## distrontium cuprate (Sr₂CuO₃) (Immm, #71), -1% uniaxial strain parallel to [001]
r2SCAN+rVV10 results
volume: 14.2 Å³/atom
experiment: unstrained Sr2CuO3 (Immm): volume = 14.54 Å³/atom (diffraction)

## In3AlBi4 (Pm)
r²SCAN results
volume: 36.9 Å³/atom

## indium vanadate (InVO₄) (F-43m, #216)
r²SCAN results
volume: 26.3 Å³/atom
experiment: InVO4 (Cmcm): volume = 13.53 Å³/atom (diffraction)

## LaMgAg (I4/mmm, #139)
rSCAN results
volume: 26.2 Å³/atom

## LuScV2O8 (I-4m2)
r²SCAN results
volume: 12.2 Å³/atom

## Be₂Cd₂S₃Te (R3m, #160)
r²SCAN results
volume: 21.9 Å³/atom

## La2MnO4 (I4/mmm)
r²SCAN results
volume: 14.5 Å³/atom

## Zr₂TiAu (P4/mmm, #123)
EAM (force field) results
volume: 20.9 Å³/atom